Calculated properties

Compound & Space group & Functional & Remark & E_form [eV/atom] & measured \\
\hline
CaC₂ (calcium dicarbide) & P4₂/mnm, no. 136 & PBEsol & - & 0.12 & CaC2 (I4/mmm): formation enthalpy -59.8 kJ/mol, or -0.2066 eV/atom (298 K) \\
NbZr2Te3SSe2 & Cm & rVV10 & - & -0.94 & - \\
HfTiV₂Ge₂ (hafnium titanium vanadium germanide) & Cmmm, no. 65 & r2SCAN & - & -0.65 & - \\
Y₃LuTe₂SeS & Pm, no. 6 & HSE06 & doubtful: it includes the strain energy of another functional's geometry & -1.76 & - \\
LuCr₂Ga₂ intermetallic & I4/mmm, no. 139 & r2SCAN & doubtful: it includes the strain energy of another functional's geometry & -0.25 & - \\
HfPd₃ intermetallic & Pm3̄m, no. 221 & MACE-MPA-0 (machine-learned potential) & - & -0.87 & HfPd3 (P63/mmc): formation enthalpy -354 kJ/mol, or -0.9172 eV/atom (powder, direct synthesis calorimetry) \\
Fe4Co8Ga3Si & Pm-3m & r2SCAN & - & -0.33 & - \\
LaIrFeB₂ (lanthanum iridium iron boride) & I4̄m2, no. 119 & LDA & - & -0.55 & - \\
AgCd₂AlS₄ (silver cadmium aluminum sulfide) & I4̄2m, no. 121 & PBEsol & - & -0.69 & - \\
MgHgO₂ (magnesium mercury oxide) & Pmmn, no. 59 & BEEF-vdW & - & -1.38 & - \\
MgRhF₆ (magnesium rhodium fluoride) & P3̄, no. 147 & mBEEF & doubtful: it includes the strain energy of another functional's geometry & -2.35 & - \\
Pt₁₆BiP (platinum bismuth phosphide) & C2/m, no. 12 & PET-OMat-S (machine-learned potential) & - & 0.00 & - \\